compound	symmetry	theory	volume [Å³ per atom]	measured
lambda-Ta2O5	Pbam, no. 55	HSE06	12	Ta2O5 (Pmmm): volume 12.73 Å³/atom (diffraction)
TaTiFeO6	C2/m, no. 12	r2SCAN+U	12	-
Al5Ga6InO18	P3, no. 143	r²SCAN	9	-
CrAgP2S6	P2/c, no. 13	r2SCAN+rVV10	20	volume 20.32 Å³/atom (diffraction)
ReGe2	I4/mmm	r²SCAN	15	-
RuSc3Br4	Pnma, no. 62	r2SCAN+rVV10	26	-
Zr8C7Sb2	P-3m1, no. 164	r²SCAN	16	-
SnCo3CrWTiGe2	Pmn2_1, no. 31	r²SCAN	15	-
Co3CuGa4	P4/mmm	r2SCAN+rVV10	12	-
PbS2	I4/mcm	r²SCAN	24	-
ZnCu5Ni5CoH6	Pmmm, no. 47	r²SCAN	8	-
Nb3W2Si3C	C2/m	r2SCAN+rVV10	14	-